* SrAlGeH [P3m1]: PBEsol calculated band gap 0.51 eV
* α-NiS [P63/mmc]: r2SCAN calculated band gap 0.00 eV [lab value: band gap = 0.15 eV (hexagonal NiAs-type, low-temperature phase, single crystal, optical reflectivity)]